At the MACE-MPA-0 (machine-learned potential) level, orthorhombic barium titanium niobium oxide (Ba3Ti2NbO9) (space group Cmmm) (remark: without LO-TO splitting) shows a top zone-centre optical mode of 513 cm^-1.
At the AM05 level, hcp cadmium metal (space group P63/mmc) (remark: without LO-TO splitting) shows a top zone-centre optical mode of 127 cm^-1.
According to BLYP, rhombohedral MgGeN2 (magnesium germanium nitride) (space group R3m) (remark: without LO-TO splitting) has a top zone-centre optical mode of 746 cm^-1.
At the MACE-MPA-0 (machine-learned potential) level, tetragonal Mn-Pt-Ni compound MnPtNi6 (space group P4/mmm) (remark: without LO-TO splitting) shows a top zone-centre optical mode of 240 cm^-1.
At the PBEsol level, tetragonal indium tin telluride (InSnTe2) (space group P4/mmm) (+1% (001) biaxial strain) (remark: without LO-TO splitting) shows a top zone-centre optical mode of 106 cm^-1.
At the PBEsol level, trigonal TiO2 (titania) (space group P3221) (remark: without LO-TO splitting) shows a top zone-centre optical mode of 975 cm^-1. In the lab, TiO2 (rutile, P42/mnm) shows a highest zone-centre phonon of 826 cm⁻¹ (Raman).
According to LDA, rhombohedral ordered Si0.5Ge0.5 (space group R-3m) (remark: without LO-TO splitting) has a top zone-centre optical mode of 471 cm^-1. Measurements on Si0.5Ge0.5 (diamond-type random alloy, Fd-3m) find a highest zone-centre phonon of 490 cm⁻¹ (film, 300 K, Raman scattering).
According to PBE, cubic potassium antimonide (pressurized to 1 GPa) (remark: without LO-TO splitting) has a top zone-centre optical mode of 120 cm^-1.
At the PBEsol level, cubic Ni-Ag-Sn compound Ni2AgSn (space group Fm-3m) (remark: without LO-TO splitting) shows a top zone-centre optical mode of 208 cm^-1.
At the PET-OMat-S (machine-learned potential) level, CoIr3Ge2Si2 (space group P4mm) (remark: without LO-TO splitting) shows a top zone-centre optical mode of 316 cm^-1.
At the PBEsol level, hexagonal Os (osmium) (space group P63/mmc) (+2.25% (0001) biaxial strain) (remark: without LO-TO splitting) shows a top zone-centre optical mode of 225 cm^-1.
At the PET-MAD-S 1.6 (machine-learned potential) level, a nanosheet of Bi2SeTe2 (remark: without LO-TO splitting) shows a top zone-centre optical mode of 169 cm^-1.